Computed values

[r2SCAN] double perovskite TaAlSr₂O₆: atomic volume = 11.8 Å³ per atom
[r2SCANh] MgCdO2 (Pna21): atomic volume = 13.7 Å³ per atom
[r2SCAN+rVV10] La₂O₂Te (P3̄m1): atomic volume = 22.4 Å³ per atom; vs measured: La2O2Te (I4/mmm): volume = 22.26 Å³/atom (diffraction)
[r2SCAN] La₆N₅ (C2/m): atomic volume = 20.4 Å³ per atom
[r2SCAN] Gd₅Te₇ (C2/m): atomic volume = 33.2 Å³ per atom
[r2SCAN+U] MgNi4O8 (Imm2): atomic volume = 10.1 Å³ per atom
[r2SCAN] In₅CaO₈ (R3̄m): atomic volume = 14.1 Å³ per atom
[r2SCAN] Ti2NbSi2 (P4/mbm): atomic volume = 15.3 Å³ per atom
[r2SCAN] Ga₄Co (R3̄m): atomic volume = 16.6 Å³ per atom
[r2SCAN] AlCu₇ (Fm3̄m): atomic volume = 11.8 Å³ per atom
[r2SCAN+rVV10] Y₂O₄ (C2/m): atomic volume = 12.7 Å³ per atom; vs measured: Y2O4 (P21/c): volume = 17.16 Å³/atom (diffraction)
[optB86b-vdW] BiSe2 (C2/m): atomic volume = 27.6 Å³ per atom